compound, space group, system, measured, functional, remark, result
Ti2IrCo, P4/mmm, -, -, r²SCAN, -, electronic DOS in a window of about ±0.4 eV centered on the Fermi energy 0.558 states/eV per atom; largest local magnetic moment (spin contribution) 1.605 μB
In2Al5, C2/m, "(100) surface, 4.5 Å film", -, PBE, -, calculated band gap 0.00 eV
r-boron nitride, R3m, "2D form, 3 layers", -, LDA, doubtful, ionization potential (IP) 6.14 eV
BaAu2, P6/mmm, -, -, PBEsol, -, Fermi-surface average of vF 6.791 10⁵ m/s
MgZnSiO4, Imma, "neutral missing oxygen atom (next to 1 Mg, 1 Si and 2 Zn), 28-atom cell, from the pure elements", -, r2SCAN+D4, -, defect formation enthalpy ΔHf 5.72 eV
dhcp silver, -, "gold substitutional (site 2 of 2), 25% Au", -, PBEsol, doubtful, change in average atomic volume 0.362 %
yttrium tritelluride (YTe3), Cmcm, -, -, PBE+D3(BJ), -, electronic DOS in a window of about ±0.2 eV centered on the Fermi energy 0.236 states/eV per atom
Na6ZnSn2, C2/m, "Sb substituting for Sn, 25% Sb", -, PBE, -, electronic DOS in a window of about ±0.4 eV centered on the Fermi energy 0.248 states/eV per atom
Cs3KBr4, Im-3m, -, -, SevenNet-l3i5 (machine-learned potential), -, K0 14 GPa
InGa3AsPSb2, Cm, "(010) face, 10.5 Å film", -, PBEsol, -, γ_surf 0.54 J/m^2
L12 trinickel aluminide, -, -, "ordered moment = 0.075 μB (cubic Cu3Au type (L1_2), for Ni, magnetisation)", PBEsol, -, electronic DOS in a window of about ±0.2 eV centered on the Fermi energy 0.884 states/eV per atom; Fermi-surface average of vF 2.392 10⁵ m/s; spin polarization near EF -40.42 %; largest local magnetic moment (spin contribution) 0.266 μB
BiSbSeTe2, C2/m, "2D form, 1 layer", -, PBEsol+D3(BJ), -, heat of formation -0.11 eV atom⁻¹